Calculated properties

orthorhombic Cu4Pd3 [Fmmm] by SevenNet-0 (machine-learned potential) -> mean atomic volume 13.5 Å³/atom
GaTi2C MAX phase [P63/mmc], N(C), 1 of 8 replaced by hybrid DFT (HSE06) -> substitution energy E_sub -1.87 eV
tetragonal Rb2TeO2F4 [I4/m] by DFT (r2SCAN) (remark: doubtful) -> harmonic mean of the directional hole effective masses 6.406 mₑ
tetragonal Ga8RuZr2 [P4/mmm], Cd(Ga) (site 2 of 3), 1 of 32 replaced by DFT (r2SCAN) -> density of electronic states g(E) within roughly 0.4 eV on either side of the Fermi level 0.342 states/eV per atom
BaRhZn2 [R3m] by DFT (PBEsol) -> lowest q = 0 optical phonon frequency ν_opt (minus sign if imaginary) 41.65 cm-1
tetragonal Mn2CaBaO5 [P4/mmm], Ca(Mn)⁰, supercell of 36 atoms by HSEsol (remark: not the ground state) -> net spin magnetic moment per cell 27 μ_B, maximum local spin moment 3.468 μ_B
Zr4NiCu [I422] by DFT (r2SCAN) -> cell length a 6.575 Å, length of lattice vector c 5.172 Å
palmierite-type V2Sr3O8, Lu(Sr) (10-fold site), 1 of 6 replaced by MS0 -> calculated width of the largest electronic gap close to E_F 3.226 eV, calculated E_LUMO − E_HOMO 0.000 eV; vs lab value: undoped V2Sr3O8 (R-3m): band gap 3.45 eV (powder, 295 K, UV-visible diffuse reflectance)
(100)-oriented tetragonal MgTe surface [P42/mnm], film thickness 11.6 Å by DFT (PBEsol) -> ionization energy 6.11 eV
monoclinic HgCd4S3Te2 [Cm], V(Cd)⁰ (next to 3 S and 1 Te), 30-atom supercell, referenced to the pure elements by r2SCAN+D4 -> formation energy 3.46 eV
ZrSHBr, V(Zr)⁰ in a sheet, 48-atom supercell, referenced to the pure elements by DFT-LDA (remark: doubtful: it includes the strain energy of another functional's geometry) -> formation energy 5.98 eV
cubic CdMg3Se4 [P-43m], Cu(Cd), 1 of 8 replaced by SevenNet-l3i5+D3(BJ) (machine-learned potential) -> substitution energy E_sub 1.30 eV
hexagonal In2Rh3Y3 [P63/mcm], In(Rh)⁰, 32-atom supercell, referenced to the pure elements by DFT (PBEsol) -> formation energy 1.21 eV
tetragonal CdPt5P [P4/mmm], Cd(P)⁰, 28-atom supercell, referenced to the pure elements by PBEsol+SOC (remark: doubtful: it includes the strain energy of another functional's geometry) -> formation energy 3.39 eV
CdZn2HgSe3Te [Cm] by PET-OMAD-S (machine-learned potential) -> formation energy from the elements -0.45 eV per atom
YInSe3 [R-3] by B1WC -> calculated width of the largest electronic gap close to E_F 2.142 eV, calculated E_LUMO − E_HOMO 2.142 eV
trigonal In3Pd2 [P-3m1], Cu(In) (11-fold site), 1 of 18 replaced by hybrid DFT (HSE06) (remark: doubtful: it includes the strain energy of another functional's geometry) -> substitution energy E_sub 0.86 eV
(001)-oriented tetragonal AlFeGe surface [P4/nmm], film thickness 5.5 Å by hybrid DFT (HSE06) (remark: doubtful: it includes the strain energy of another functional's geometry) -> specific surface energy 1.51 J m⁻²
orthorhombic Zr6SeS3 [Amm2] by hybrid DFT (HSE06) -> mean atomic volume 20.0 Å³/atom
orthorhombic Ga4CuPt3Y2 [C222], Lu(Y), 1 of 6 replaced by DFT (PBEsol) -> cell length a 5.747 Å, b lattice parameter 5.762 Å, length of lattice vector c 10.69 Å, mean dopant–neighbour distance over the 16 closest atoms 3.238 Å, volumetric strain based on volume per atom -0.428 %
Li2NiIn [F-43m], (110) surface, 6.5 Å film by PET-OMat-S (machine-learned potential) -> specific surface energy 0.89 J m⁻²
chalcopyrite InCuSe2, Pb(Cu), 1 of 8 replaced by r2SCAN+rVV10 -> calculated E_LUMO − E_HOMO 0.000 eV
TaW2S4Se2 [Cm] by HISS -> density of electronic states g(E) within roughly 0.2 eV on either side of the Fermi level 0.250 states/eV per atom
rhombohedral AlGa4P3As2 [R3m] by DFT (PBEsol) -> lowest q = 0 optical phonon frequency ν_opt (minus sign if imaginary) 46.22 cm-1
monoclinic GaCdAgTe3 [Cm] by DFT (r2SCAN) -> mean atomic volume 32.3 Å³/atom
MgRuGa [I4mm] by DFT (PBEsol) -> incompressibility 95 GPa
(110)-oriented tetragonal Al2AgNi surface [P4/mmm], film thickness 6.1 Å by DFT-LDA (remark: doubtful: it includes the strain energy of another functional's geometry) -> specific surface energy 1.47 J m⁻²
(001)-oriented orthorhombic Ba5P4 surface [Cmce], film thickness 8.3 Å by DFT (r2SCAN) -> ionization energy 2.15 eV
tetragonal CoSr2O2Br2 [I4/mmm], N(O), 1 of 10 replaced by DFT-LDA (remark: doubtful: it includes the strain energy of another functional's geometry) -> substitution energy E_sub 2.84 eV
orthorhombic Ir5CrMo2 [Amm2], V(Ir)⁰ (site 3 of 3), 32-atom supercell, referenced to the pure elements by hybrid DFT (HSE06) (remark: doubtful: it includes the strain energy of another functional's geometry) -> formation energy 3.89 eV
tetragonal AgYCa2 [P4mm] by hybrid DFT (HSE06) -> calculated VBM–CBM gap 0.00 eV
VRh4Pt4 [I4/mmm] by PET-OMat-S (machine-learned potential) -> lowest q = 0 optical phonon frequency ν_opt (minus sign if imaginary) 98.85 cm-1